DFT results

When SrBaS₁₂ (space group C2) is calculated with HSE06, the volume is 29.7 Å³/atom. We ran r²SCAN+D3(BJ) on RuTa₂ (space group P4/mmm) and found that its volume is 16.3 Å³/atom. We ran r²SCAN on Pb4SO7 (space group R3) and found that its volume is 14.0 Å³/atom. We ran r²SCAN on AlGa₂NiRu₂Ti₂Hf (space group Amm2) and found that its volume is 15.1 Å³/atom. When V8In (space group C2/m) is calculated with r²SCAN, the volume is 14.2 Å³/atom. We ran r²SCAN on AlZn₂PtY₄ (space group R3̄m) and found that its volume is 22.4 Å³/atom. When NiCoFe₁₀ (space group P1̄) is calculated with r²SCAN, the volume is 11.6 Å³/atom. When AlIn₂La₆ (space group P6̄2m) is calculated with PBEsol, the volume is 31.5 Å³/atom. When Ni₇Zr₂ (space group C2/m) is calculated with EAM (force field), the volume is 12.4 Å³/atom. Experiment gives it a volume of 12.76 Å³/atom (diffraction). When BiGaO₄ (space group Cmmm) is calculated with PBEsol, the volume is 11.9 Å³/atom. When CoTa (space group Cmcm) is calculated with PBEsol, the volume is 13.7 Å³/atom. When AgYSe₂ (space group P4̄2₁m) is calculated with HSE06, the volume is 24.6 Å³/atom.